DFT results

Calculations on ordered Mg0.5Zn0.5O [P-4m2] (-0.8% (110) biaxial strain) with r²SCAN yield a calculated direct gap Eg,dir of 2.503 eV. In the lab, Mg0.5Zn0.5O (alloy, P63mc) shows a band gap of 4.5 eV (film).
Calculations on a freestanding sheet of NbOBrI (in-plane εxx = εyy = -1.5%) with PBEsol yield a calculated direct gap Eg,dir of 0.713 eV.
With PBE, we obtain for zinc-blende Si0.5Ge0.5 a calculated direct gap Eg,dir of 1.345 eV.
Calculations on MgCd3O4 [Pm] with PBEsol yield a calculated direct gap Eg,dir of 0.264 eV.
Calculations on willemite-II Si3N4 [I-43d] (-1.2% biaxial strain in the (111) plane) with GFN1-xTB (tight binding) yield a calculated direct gap Eg,dir of 4.895 eV. Experiment gives unstrained Si3N4 (γ, spinel, Fd-3m) a band gap of 5.05 eV (direct).
With HSE06@PBE, we obtain for SnSi3O8 [C2] (+3% uniaxial strain along [010]) a calculated direct gap Eg,dir of 5.446 eV.
With HSE06@PBE, we obtain for β-SnS [Cmcm] (+2.4% uniaxial strain along [001]) a calculated direct gap Eg,dir of 1.091 eV. Experiment gives unstrained SnS (orthorhombic, Pnma) a smallest direct gap of 1.3 eV (approximate).
With HSE06@PBE, we obtain for BaSnF4 (barium tin tetrafluoride) [R-3m] a calculated direct gap Eg,dir of 5.084 eV.
With HSE06@PBE, we obtain for Na3AsS4 (sodium tetrathioarsenate) [P-421c] (+1.2% (100) biaxial strain) a calculated direct gap Eg,dir of 2.555 eV.
Calculations on Hf2SnSe6 [P-3m1] with r2SCAN+rVV10 yield a calculated direct gap Eg,dir of 1.369 eV.
Calculations on Sn3SiC4 [P-43m] (-2.4% biaxial strain in the (001) plane) with HSE06 yield a calculated direct gap Eg,dir of 2.268 eV.
With PBE, we obtain for a freestanding sheet of ZrMoS4 (in-plane εxx = εyy = +1%) (remark: doubtful: the gap is so narrow that the bands may be crossed or inverted) a calculated direct gap Eg,dir of 0.239 eV.
Calculations on TiSi2O6 [C2] with GW (G0W0 from PBE) yield a calculated direct gap Eg,dir of 7.359 eV.
With PBE, we obtain for low-cristobalite aluminium orthophosphate [C2221] a calculated direct gap Eg,dir of 5.463 eV.
Calculations on AlBAs2 [R3m] (+3% uniaxial strain along [0001]) with LDA (remark: doubtful: the gap is so narrow that the bands may be crossed or inverted) yield a calculated direct gap Eg,dir of 0.569 eV.
Calculations on KLiHI [P4mm] ((100)-plane biaxial strain: +3%, cell clamped out of plane) with HSE06@PBE yield a calculated direct gap Eg,dir of 4.577 eV.
With HSE06, we obtain for delafossite silver indium oxide [R-3m] a calculated direct gap Eg,dir of 2.523 eV. Measurements on AgInO2 (R-3m) find a smallest direct gap of 3.0 eV (3-layer polytype, powder, diffuse reflectance).
Calculations on Hf3Zr3N4O6 [Cm] (uniaxial strain ∥ [010]: +3%, transverse dimensions constant) with HSE06@PBE yield a calculated direct gap Eg,dir of 4.388 eV.
Calculations on Bi2S3 [R-3m] (+0.75% biaxial strain in the (0001) plane) with rev-vdW-DF2 yield a calculated direct gap Eg,dir of 0.518 eV. In experiments on Bi2S3 (Pnma), the smallest direct gap is 1.7 eV (electrodeposited film).
Calculations on In5BN6 [P31m] with PBE0@PBE yield a calculated direct gap Eg,dir of 1.841 eV.
Calculations on ordered Ga0.2Al0.8As [Cm] with HSE06@PBE yield a calculated direct gap Eg,dir of 2.404 eV.
Calculations on NaLiCu2Te2 [P-3m1] with LDA yield a calculated direct gap Eg,dir of 0.741 eV.
Calculations on LaLuTa2O8 [C2] (-3.6% biaxial strain in the (100) plane) with HSE06@PBE yield a calculated direct gap Eg,dir of 5.872 eV.
Calculations on AlTaO4 (aluminum orthotantalate) [C2/m] (-1% (001) biaxial strain) with HSE06@PBE yield a calculated direct gap Eg,dir of 6.363 eV.
With LDA, we obtain for YScO3 [P63/mmc] a calculated direct gap Eg,dir of 3.132 eV.
Calculations on ZnGeO3 (zinc metagermanate) [C2/m] (lattice parameters set to ZnSnO3 values) with HSEsol yield a calculated direct gap Eg,dir of 2.097 eV.
With r²SCAN, we obtain for scheelite-type NaO4I (at 12 GPa) a calculated direct gap Eg,dir of 2.639 eV.
Calculations on CdZn3S4 [P-43m] with r2SCAN0 yield a calculated direct gap Eg,dir of 4.043 eV. Measurements on Cd0.25Zn0.75S (alloy, P63mc) find a band gap of 3.2 eV (film, optical absorption).
Calculations on ordered Hf0.25Zr0.75O2 [Pmm2] (uniaxial strain ∥ [001]: +2.4%, transverse dimensions constant) with HSE06@PBE yield a calculated direct gap Eg,dir of 6.311 eV.
With PBE, we obtain for ordered Cd0.25Zn0.75O [Amm2] (+1% (001) biaxial strain) a calculated direct gap Eg,dir of 0.238 eV. As measured, Cd0.25Zn0.75O (alloy, P63mc) has a band gap of 2.46 eV (film, near-band-edge luminescence).
Calculations on GaAl4P4As [R3m] (at 6 GPa) with PBEsol yield a calculated direct gap Eg,dir of 2.012 eV.
Calculations on LiBiPb2O6 [R3] with PBEsol yield a calculated direct gap Eg,dir of 1.202 eV.